{"formula": "monoclinic FeO₄P", "sg": "P2₁/c", "observed": "FeO4P (P3121): bulk modulus = 24.2 GPa (high-pressure neutron powder diffraction)", "xc": "r2SCAN+U", "bulk modulus [GPa]": 67}
{"formula": "orthorhombic ClO₄Rb", "observed": "formation enthalpy = -103.87 kcal/mol (298 K)", "xc": "HSE06", "energy of formation [eV per atom]": -0.64}